Zr5Ru3 in P4/mmm by DFT-r2SCAN → G-modulus 71.1 GPa, elastic modulus 185 GPa, Poisson's ratio 0.30, D_calc 8.48 g/cm3, B 154 GPa, universal anisotropy index (5G_V/G_R + K_V/K_R − 6) 0.31
Y3PdPt2In2Sn in Amm2 by DFT-r2SCAN → G-modulus 45.8 GPa, elastic modulus 120 GPa, Poisson's ratio 0.31, D_calc 9.50 g/cm3, B 108 GPa, universal anisotropy index (5G_V/G_R + K_V/K_R − 6) 0.92
HoFe2Si2 in I4/mmm by DFT-r2SCAN → G-modulus 72.3 GPa, elastic modulus 184 GPa, Poisson's ratio 0.27, D_calc 7.18 g/cm3, B 133 GPa, universal anisotropy index (5G_V/G_R + K_V/K_R − 6) 0.56
Ni6OF11 in Cm by r²SCAN+U → G-modulus 43.3 GPa, elastic modulus 116 GPa, Poisson's ratio 0.34, D_calc 4.81 g/cm3, B 122 GPa, universal anisotropy index (5G_V/G_R + K_V/K_R − 6) 2.9
TiCo6Sn6 in P6/mmm by DFT-r2SCAN → G-modulus 66.8 GPa, elastic modulus 171 GPa, Poisson's ratio 0.28, D_calc 8.90 g/cm3, B 130 GPa, universal anisotropy index (5G_V/G_R + K_V/K_R − 6) 0.26
LaMgAl3 in I-4m2 by DFT-r2SCAN → G-modulus 41.6 GPa, elastic modulus 103 GPa, Poisson's ratio 0.24, D_calc 3.61 g/cm3, B 64.9 GPa, universal anisotropy index (5G_V/G_R + K_V/K_R − 6) 0.17
MgNbPt2 in P4/mmm by DFT-r2SCAN → G-modulus 97.1 GPa, elastic modulus 246 GPa, Poisson's ratio 0.27, D_calc 13.3 g/cm3, B 176 GPa, universal anisotropy index (5G_V/G_R + K_V/K_R − 6) 0.47
BaIr4B4 in P42/n by DFT-r2SCAN → G-modulus 89.4 GPa, elastic modulus 236 GPa, Poisson's ratio 0.32, D_calc 13 g/cm3, B 215 GPa, universal anisotropy index (5G_V/G_R + K_V/K_R − 6) 0.17
Ca4LaAg5 in P4/mmm by DFT-r2SCAN → G-modulus 16.8 GPa, elastic modulus 44.5 GPa, Poisson's ratio 0.32, D_calc 5.45 g/cm3, B 41.8 GPa, universal anisotropy index (5G_V/G_R + K_V/K_R − 6) 0.29
Y2Cu4GaSi3 in P-4m2 by DFT-r2SCAN → G-modulus 63.4 GPa, elastic modulus 162 GPa, Poisson's ratio 0.27, D_calc 6.16 g/cm3, B 119 GPa, universal anisotropy index (5G_V/G_R + K_V/K_R − 6) 0.67
C8H14N2O9Sr in C2/c by r²SCAN+rVV10 → G-modulus 8.4 GPa, elastic modulus 23.0 GPa, Poisson's ratio 0.36, D_calc 2.01 g/cm3, B 25.3 GPa, universal anisotropy index (5G_V/G_R + K_V/K_R − 6) 3.9
NbIr3 in Pm-3m by DFT-r2SCAN → G-modulus 223 GPa, elastic modulus 548 GPa, Poisson's ratio 0.23, D_calc 18.8 g/cm3, B 339 GPa, universal anisotropy index (5G_V/G_R + K_V/K_R − 6) 0.24 [measured: density = 18.8 g/cm³ (L12)]
Hf3Zr3GeSb2 in P-62m by DFT-r2SCAN → G-modulus 67.9 GPa, elastic modulus 173 GPa, Poisson's ratio 0.27, D_calc 9.71 g/cm3, B 128 GPa, universal anisotropy index (5G_V/G_R + K_V/K_R − 6) 0.04
perovskite strontium ferrate(IV) by r²SCAN+U → G-modulus 102 GPa, elastic modulus 255 GPa, Poisson's ratio 0.24, D_calc 5.57 g/cm3, B 165 GPa, universal anisotropy index (5G_V/G_R + K_V/K_R − 6) 0.06 [measured: density = 5.488 g/cm³ (perovskite, from unit-cell volume), bulk modulus = 146 GPa]
Zr15N16 in P-1 by DFT-r2SCAN → G-modulus 156 GPa, elastic modulus 387 GPa, Poisson's ratio 0.24, D_calc 6.91 g/cm3, B 247 GPa, universal anisotropy index (5G_V/G_R + K_V/K_R − 6) 0.18
ordered Zr2.5Ti0.5In2 in P4/mmm by DFT-r2SCAN → G-modulus 43.5 GPa, elastic modulus 114 GPa, Poisson's ratio 0.31, D_calc 7.36 g/cm3, B 99.6 GPa, universal anisotropy index (5G_V/G_R + K_V/K_R − 6) 2.4
Ca6RuGa2 in P-62m by DFT-r2SCAN → G-modulus 18.9 GPa, elastic modulus 48.2 GPa, Poisson's ratio 0.27, D_calc 3.18 g/cm3, B 35.5 GPa, universal anisotropy index (5G_V/G_R + K_V/K_R − 6) 0.51
Cd2Ge7O16 in P-4b2 by DFT-r2SCAN → G-modulus 41.7 GPa, elastic modulus 113 GPa, Poisson's ratio 0.36, D_calc 5.54 g/cm3, B 131 GPa, universal anisotropy index (5G_V/G_R + K_V/K_R − 6) 0.66 [measured: density = 5.6 g/cm³]
Sr4Nb3VO12 in Im-3m by r²SCAN+U → G-modulus 95.9 GPa, elastic modulus 242 GPa, Poisson's ratio 0.26, D_calc 5.60 g/cm3, B 170 GPa, universal anisotropy index (5G_V/G_R + K_V/K_R − 6) 0.22
HfCoNi2 in P4/mmm by DFT-r2SCAN → G-modulus 102 GPa, elastic modulus 261 GPa, Poisson's ratio 0.28, D_calc 11.7 g/cm3, B 193 GPa, universal anisotropy index (5G_V/G_R + K_V/K_R − 6) 0.46
Sc3ZrZn4 in P4/mmm by DFT-r2SCAN → G-modulus 50.2 GPa, elastic modulus 127 GPa, Poisson's ratio 0.26, D_calc 5.49 g/cm3, B 89.1 GPa, universal anisotropy index (5G_V/G_R + K_V/K_R − 6) 1.5
CoNi2 in P21/m by DFT-r2SCAN → G-modulus 91.4 GPa, elastic modulus 241 GPa, Poisson's ratio 0.32, D_calc 9.23 g/cm3, B 222 GPa, universal anisotropy index (5G_V/G_R + K_V/K_R − 6) 0.36
BaCo2GeP in I4mm by DFT-r2SCAN → G-modulus 54.3 GPa, elastic modulus 135 GPa, Poisson's ratio 0.24, D_calc 6.41 g/cm3, B 85.1 GPa, universal anisotropy index (5G_V/G_R + K_V/K_R − 6) 0.38
Ca2Pd4Sn3As in P-4m2 by DFT-r2SCAN → G-modulus 9.9 GPa, elastic modulus 28.6 GPa, Poisson's ratio 0.44, D_calc 7.15 g/cm3, B 84.0 GPa, universal anisotropy index (5G_V/G_R + K_V/K_R − 6) 0.35